crystal & space group & system & functional & remark & result & measured \\
\hline
Ti & - & thin (10-10)-oriented layer, about 14 Å thick & PBEsol & - & electron work function 3.56 eV & - \\
tetragonal ordered W0.875Mo0.125 & P-4m2 & - & LAK & - & density of states N(E) averaged over approximately EF ± 0.4 eV 0.345 states/eV per atom & - \\
monoclinic LaTi3Si4 & Pm & - & r²SCAN & doubtful & cell length c 7.413 Å & - \\
WC-type NbN & - & C_N, under -0.5% of biaxial strain in the (0001) plane, 12.5% C & PBE & doubtful & density of states N(E) averaged over approximately EF ± 0.4 eV 0.250 states/eV per atom & - \\
β-Si3N4 (0001) & - & 5.9 Å film & PBE0@PBE & - & computed direct gap Eg,dir 4.378 eV & bulk Si3N4 (c (cubic), Fd-3m): band gap 4.8 eV \\
HfTi4N5 & C2/m & - & PBE & - & density of states N(E) averaged over approximately EF ± 0.4 eV 0.395 states/eV per atom & - \\
tetragonal TiMoCoAu & P4mm & - & SevenNet-l3i5 (machine-learned potential) & - & atomic volume 15.1 Å³/atom & - \\
rhombohedral Ti2CN (11-20) & R-3m & 9.1 Å film & vdW-DF & - & density of states N(E) averaged over approximately EF ± 0.2 eV 0.463 states/eV per atom & - \\
orthorhombic Ca3GeO & Imma & - & PBEsol & - & a-axis lattice constant 6.600 Å; cell length b 9.334 Å; cell length c 6.624 Å; ρ 3.400 g/cm3; ⟨dNN⟩ 2.489 Å; average distance between Ge and its 12 nearest neighbours 3.307 Å & a = 6.69, b = 9.45, c = 6.69 Å (powder X-ray diffraction, on the paper's own axes) \\
epsilon-FeSi-type NiSi (001) & - & 13.4 Å film & r²SCAN & - & ⟨dNN⟩ 2.310 Å; slab thickness between the outermost nuclei 12.06 Å; minimum distance between any two atoms 2.248 Å & - \\
alpha-V2O5 & Pmmn & 2D sheet, 2 layers & r²SCAN+D3(BJ) & - & ⟨dNN⟩ 1.684 Å; thickness d from the bottommost to the topmost atom 8.576 Å; mean interlayer distance 4.385 Å & - \\
tetragonal AuTlSe2 (100) & I-4m2 & 9.1 Å film & PBEsol & doubtful: the cells may differ in a second way, such as a distortion that only some of them made, so their differences needn't come from the stated change & surface energy 0.08 J/m2 & - \\